According to SevenNet-0 (machine-learned potential), triclinic Al₄B₄As₅PSb₂ (P1) has a Voigt–Reuss–Hill shear modulus of 30.83 GPa, a Hill Young's modulus EH of 82.28 GPa, a maximum phonon frequency at Γ (simulation cell) of 609.3 cm⁻¹ and an E_mix (ref. Al₂B₂As₃Sb and Al₂B₂P₃Sb, both Cm) of 4.709 meV/atom.
At the DFT-PBEsol level, the (11-20) surface of HgZnSSe (P3m1) (10.1 Å film) shows an electron affinity of 4.60 eV.
According to PBE+D3, a 2D sheet of monoclinic In₂Sb₂Se₃Te₃ (Cm) (1-layer-thick film) (remark: doubtful) has an IP of 5.44 eV.
Experimentally, BaZrO3 (Pm-3m) has a static permittivity of 43 (ceramic, at 1 MHz). According to DFT-PBE, cubic barium zirconium oxide (Pm3̄m) has a static dielectric constant κ of 65.6.
At the HSE06@PBE level, the trigonal GaAlN₂(112̄0) surface (P3m1) (slab thickness = 7.9 Å) shows an IP of 6.57 eV.
According to DFT (LDA), triclinic InB₂Al₃N₆ (P1) (remark: doubtful: the cells may differ in a second way, such as a distortion that only some of them made, so their differences needn't come from the stated change) has a hole conductivity effective mass (directional harmonic mean) of 1.555 m_0.
At the DFT-PBE level, the hexagonal Au₃Sc(0001) surface (P6₃/mmc) (slab thickness = 7.2 Å) shows a workfunction of 4.28 eV.
At the SevenNet-l3i5 (machine-learned potential) level, MgHf2O5 (Cmcm) shows an average volume per atom of 13.5 A^3/atom.
At the SCAN level, a neutral Si-on-P antisite defect (site 1 of 3) in a sheet of SiP (silicon monophosphide) (36 atoms per supercell) (remark: doubtful) shows an IP of 5.94 eV.
According to DFT-PBEsol, the orthorhombic Hf₂CSi(100) surface (Pmn2₁) (slab thickness = 4.8 Å) has a workfunction of 3.63 eV.
At the DFT (LDA) level, the rhombohedral MnCrTe₂(112̄0) surface (R3m) (slab thickness = 8.9 Å) shows a magnetization M of 1.94 μ_B/atom.
According to DFT-PBE, orthorhombic NiPtSi₂ (Pmn2₁) has a formation enthalpy of -0.56 eV/atom.
At the AM05 level, a neutral Zn-on-Cu antisite defect (site 3 of 3) in trigonal ZnCuO₂ (P3m1) (48 atoms per supercell) shows a DOS within ~0.4 eV of EF of 0.681 states/eV per atom.
At the DFT-PBE level, Ag substituting for Ni in RuCoNi2Si8 (Cmmm) (1 in 4) shows a substitutional energy of 2.75 eV.
According to PET-OMAD-S (machine-learned potential), the trigonal Ge₃C(112̄0) surface (P3m1) (slab thickness = 9.0 Å) has a specific surface energy of 0.54 J/m^2.
According to SevenNet-0 (machine-learned potential), Pd on the In site in rhombohedral GaInTe₂ (R3̄m) (site fraction 1/7) has a substitutional energy of -0.01 eV.
According to DFT (LDA), a sheet of In3GaS4 (Cm) (2 layers) (remark: doubtful) has an electron affinity of 4.74 eV.
According to DFT-PBEsol, monoclinic Mg₂GeSiN₄ (Pc) has a Voigt–Reuss–Hill shear modulus of 93.67 GPa, a Hill Young's modulus EH of 237.0 GPa and a Voigt-Reuss-Hill Poisson ratio ν_VRH of 0.265.
At the PET-MAD-S 1.6 (machine-learned potential) level, orthorhombic Au₃PdSr₂Ge₄ (C222) shows a Voigt–Reuss–Hill shear modulus of 25.39 GPa, a Hill Young's modulus EH of 68.08 GPa, a maximum phonon frequency at Γ (simulation cell) of 204.0 cm⁻¹, an E_mix (ref. SrPd₂Ge₂ and SrAu₂Ge₂, both I4/mmm) of 0.272 meV/atom, a Voigt-Reuss-Hill Poisson ratio ν_VRH of 0.341 and a polycrystalline longitudinal sound velocity of 3.378 km/s.
At the PET-OMAD-S (machine-learned potential) level, cubic Cd₃ZnLi₄As₄ (P4̄3m) shows a Voigt–Reuss–Hill shear modulus of 32.79 GPa, a Hill Young's modulus EH of 81.24 GPa, a maximum phonon frequency at Γ (simulation cell) of 321.2 cm⁻¹, an E_mix (ref. LiCdAs and LiZnAs, both F4̄3m) of 4.020 meV/atom, a Voigt-Reuss-Hill Poisson ratio ν_VRH of 0.239 and a polycrystalline longitudinal sound velocity of 4.278 km/s.
According to MACE-MPA-0 (machine-learned potential), tetragonal GaScN₂ (P4/mmm) has a Voigt–Reuss–Hill shear modulus of 111.1 GPa, a Hill Young's modulus EH of 279.4 GPa, a second-order elastic constant C11 of 386.6 GPa, a second-order elastic constant C12 of 67.92 GPa, a second-order elastic constant C13 of 131.1 GPa and a second-order elastic constant C33 of 296.4 GPa.
At the WC level, a neutral Sc monovacancy in rhombohedral Al₂BiScO₆ (R3) (40 atoms per supercell, pure elements as reference) (remark: doubtful: it includes the strain energy of another functional's geometry) shows a defect formation energy of 10.81 eV.
Experiment gives Ta2Ni (I4/mcm) a volume of 15.55 Å³/atom (diffraction). According to DFT-PBE, CuAl2-type Ta2Ni (I4/mcm) has an average volume per atom of 15.8 A^3/atom.
According to DFT-r2SCAN, the lonsdaleite germanium(112̄0) surface (6.0 Å slab, dangling bonds saturated with H) has an electron affinity of 2.90 eV.
According to PBE+D3(BJ), monoclinic GaCuI₄ (C2/m) has an I–neighbour distance averaged over the 3 closest atoms of 2.818 Å.
At the DFT (LDA) level, the rhombohedral In₅As₄Sb(112̄0) surface (R3m) (slab thickness = 6.6 Å) (remark: doubtful: it includes the strain energy of another functional's geometry) shows a specific surface energy of 0.62 J/m^2.
According to DFT-r2SCAN, the orthorhombic Zn₅S₄Se(100) surface (Imm2) (slab thickness = 3.8 Å) has an IP of 6.28 eV.
In the lab, In2O3 (Ia-3) shows an electron affinity of 4.5 eV. At the DFT-PBEsol level, the corundum-type indium sesquioxide(0001) surface (slab thickness = 14.6 Å) shows an electron affinity of 5.23 eV.
As measured, Si0.5Ge0.5 (alloy, amorphous) has an optical gap of 1.45 eV (film, hydrogenated a-Si,Ge:H, about 50 at.% Ge, glow discharge, Tauc plot). At the GLLB-SC level, the zinc-blende SiGe(110) surface (4.0 Å slab, dangling bonds saturated with H) shows a calculated energy gap of 3.25 eV.
At the optB88-vdW level, a 2D sheet of monoclinic ZrHfS₂Se₂ (Cm) (2-layer-thick film) shows an energy of cleavage of 0.39 J/m^2.
According to WC, orthorhombic ZnPt₃O₆ (Cmmm) (remark: doubtful: it includes the strain energy of another functional's geometry) has a formation enthalpy of -0.91 eV/atom.
According to DFT-PBEsol, Sb on the Te site (site 2 of 3) in tetragonal Cd₄MgTe₅ (I4̄m2) (doped with 10% antimony) (remark: doubtful) has a net μ_spin per cell of 0.333 Bohr magnetons and a highest spin moment of any atom of 0.072 Bohr magnetons.